KCe(SO4)2·H2O (P21/c): calculated and measured properties

### Volume
| source | value | notes |
|---|---|---|
| r2SCAN+U | 13.12 Å³/atom | calculated |
| lab | 13.23 Å³/atom | 293 K, diffraction |